Compound	Symmetry	System	experimental value	Functional	Result
cubic ceric oxide	-	-	volume 13.19 Å³/atom (295 K, diffraction)	RPBE	V/N 14.0 Å3/atom
orthorhombic sodium iron zinc arsenide (Na₄Fe₃ZnAs₄)	Pmm2	+1% uniaxial strain along [100], other dimensions held	-	DFT-PBE	net magnetization 0.67 μB per atom
monoclinic C₂Ge₃Si₃	Cm	-	-	DFT-PBEsol	V/N 15.7 Å3/atom
rhombohedral ScAlO₃ (scandium orthoaluminate)	R3c	at 5 GPa	ScAlO3 (Pnma) at ambient pressure: volume 9.30 Å³/atom (diffraction)	DFT-PBE	V/N 9.8 Å3/atom
anatase titanium(IV) oxide	-	+1% biaxial strain in the (110) plane	unstrained TiO2 (I41/amd): volume 11.17 Å³/atom (diffraction)	PET-OMAD-S (machine-learned potential)	V/N 11.4 Å3/atom
tetragonal CuInO₂ (copper indium oxide)	P4mm	-	-	revPBE+D3(BJ)	calculated electronic band gap 0.00 eV
Li2IrFeO4	R-3m	at 3 GPa	-	MACE-MPA-0 (machine-learned potential)	V/N 9.7 Å3/atom
hexagonal Eu-Cd-Zn compound EuCd₄Zn	P-62m	-	-	PBE+U	V/N 24.2 Å3/atom
monoclinic scandium indium aluminum nitride (ScInAl₂N₄)	Pm	+3.6% uniaxial strain along [010]	-	DFT-PBE	V/N 12.9 Å3/atom
MoPt2-type VPt₂	Immm	+2.4% biaxial strain in the (100) plane	unstrained VPt2 (Immm): volume 14.39 Å³/atom (diffraction)	MEAM (force field)	V/N 14.7 Å3/atom
In4NP2As	R3m	-	-	PET-MAD-S 1.6 (machine-learned potential)	C44 27.15 GPa
trigonal hafnium zirconium chromium nitride (HfZrCrN₃)	P3m1	-	-	DFT (LDA)	net magnetization 0.00 μB per atom
cubic Ir (iridium)	Fd-3m	-	-	DFT-PBEsol	DOS within ~0.2 eV of EF 1.737 states/eV per atom
rutile tin(IV) oxide	-	+2% uniaxial strain along [001]	-	DFT-PBEsol	lowest zone-center optical phonon frequency (negative if imaginary) 108.3 cm-1
hexagonal tantalum tungsten telluride (TaWTe₄)	P-6m2	-	-	rev-vdW-DF2	DOS within ~0.2 eV of EF 0.545 states/eV per atom
trigonal NiAs₂O₆	P-31m	-	ordered moment 2.11 μB (for Ni)	DFT-PBE	largest on-site spin moment 1.656 Bohr magnetons